First-principles data

## Be$_2$PN$_3$ [Cmc2$_1$, orthorhombic]
DFT-r2SCAN results
electronic part of the relative permittivity (ε$_{el}$): 4.34
lowest zone-center optical phonon frequency: 332 cm^-1
highest Γ-point phonon frequency including LO–TO splitting: 1200 cm^-1
mean infrared-active phonon frequency: 729 cm^-1
ionic part of the dielectric constant (ε$_s$ − ε$_∞$): 4.33

## Ti$_3$Si [P4$_2$/n, tetragonal]
DFT-r2SCAN results
bandwidth of hyperbolic dispersion: 0.00 eV
CIE 1976 a,b chroma: 3
CIE L*: 77
color coordinate a*: -1
CIE b*: 3.4
smallest principal value of ħω_p: 0.78 eV

## CoGa2O4 [Fd-3m], temperature: 300
DFT-PBEsol results
τ$_{4ph}$⁻¹/τ$_{tot}$⁻¹ of heat-carrying modes (300 K, BTE, PBEsol): 4.0 %
mean free path at which the normalised cumulative κ$_{ph}$ reaches 0.5 at 300 K in PBEsol BTE calculations: 152.6 nm

## Mn$_8$Co [I4/mmm, tetragonal]
r2SCAN+rVV10 results
magnetic moment per atom: 0.00 Bohr magnetons per atom

## Sm6WO12 [R-3]
Meep, on r2SCAN with the gap of HSE06 results
193 nm extinction ratio as a wire-grid polarizer: 14.1 dB
pass-axis transmittance of the wire grid at 193 nm: 46 %

## Ag4GeO4 [P42/n]
phonons at Γ and the response to a field (r2SCAN) results
low-frequency dielectric constant used as input to AMSET: 8.9
effective polar phonon frequency in energy units: 32 meV

## zircon-type ScVO4 [I41/amd]
HSE06+D3 results
atomic volume: 11.4 Å³/atom
experiment: volume 11.72 Å³/atom (diffraction)

## La$_3$GaTe$_6$ [Cmc2$_1$, orthorhombic]
strained cells' levels (r2SCAN, without spin-orbit coupling) results
CBM deformation potential E$_{def}$: 1.4 eV

## elpasolite K$_2$NaInF$_6$(100) slab
DFT-r2SCAN results
E$_{vac}$ − E$_{VBM}$: 7.36 eV

## FeNi$_4$(001) slab [I4/m, tetragonal]
DFT-r2SCAN results
workfunction: 4.77 eV
experiment: FeNi4 (Fm-3m): work function 5 eV

## rhombohedral FeF$_3$ [R$\bar{3}$c, rhombohedral], gap: HSE06, wavelength: 589, thickness: 500
r2SCAN+rVV10 with independent particles and HSE06's gap, where absorption reaches 1 per μm results
absorption onset (α = 1 μm⁻¹): 5.41 eV

## Zn$_2$SiO$_4$-II
DFT-r2SCAN results
shear elastic modulus: 47 GPa
modulus of elasticity in tension: 127 GPa

## Y$_4$CuTe$_3$ [R$\bar{3}$m, rhombohedral]
DFT-HSE06 results
magnetic moment per atom: 0.00 Bohr magnetons per atom

## LaBiO$_3$ [R3c, rhombohedral]
DFT-r2SCAN results
electronic part of the relative permittivity at the r²SCAN level: 5.09

## CsSmCdSe$_3$ [Cmcm, orthorhombic]
DFT-r2SCAN results
mass per unit volume: 5.32 g/cm³
formation energy ΔE$_{cp}$ relative to the most competing phases: -11 meV atom⁻¹
experiment: density 5.529 g/cm³ (orthorhombic, 153 K, calculated from X-ray cell)

## La$_2$InTe [R$\bar{3}$m, rhombohedral]
r2SCAN, at 300 K with vibrations results
equilibrium volume at 300 K (r2SCAN + phonons): 35.42 Å³/atom

## ZnTe [F-43m]
r2SCAN+rVV10 results
hydrostatic piezoelectric coefficient d$_h$: 0.0 pC/N
highest piezoelectric charge constant in shear: 1.6 pC/N
largest squared coupling factor of the thickness-shear mode: 0.1 %

## Sc$_2$InS(10$\bar{1}$0) slab [P6$_3$/mmc, hexagonal]
DFT-r2SCAN results
workfunction: 3.38 eV

## SiSe [Cmc2$_1$, orthorhombic], temperature: 600, bands: hse06, carriers: holes, doping: 19
r2SCAN's bands fitted to HSE06's (with spin-orbit coupling) results
HSE06+SOC band gap of the bands used: 0.90 eV

## MgCd3S4 [P-43m]
DFT-r2SCAN results
mass per unit volume: 4.12 g/cm³
formation energy ΔE$_{cp}$ relative to the most competing phases: 11 meV atom⁻¹
crystal binding energy relative to isolated atoms: 3.11 eV atom⁻¹

## jeppeite (K$_2$Ti$_6$O$_{13}$) [C2/m, monoclinic]
r2SCAN+rVV10 results
calculated band gap: 3.31 eV
experiment: band gap 3.5 eV (powder)

## Ti$_2$Ge [P6$_3$/mmc, hexagonal]
rev-vdW-DF2 results
magnetic moment per atom: 0.00 Bohr magnetons per atom

## Ta$_4$MoC$_4$(01$\bar{1}$2) slab [P3m1, trigonal]
DFT-r2SCAN results
surface formation energy: 2.32 J/m2

## Ca$_3$Al$_2$O$_6$ [R3c, rhombohedral], temperature: 300
Boltzmann equation in r2SCAN results
average κ$_L$ (r2SCAN, 300 K): 1.58 W/(m K)
r2SCAN BTE phonon thermal conductivity κ$_{ph}$ in the direction of poorest heat conduction at 300 K: 1.57 W/(m K)
ratio of largest to smallest principal lattice thermal conductivity at 300 K from the phonon Boltzmann equation at the r²SCAN level: 1.02
average frequency-normalised phonon linewidth at 300 K (Boltzmann transport, r2SCAN): 4.45 %
r2SCAN BTE coherent share of κ$_{lat}$ at 300 K: 63.50 %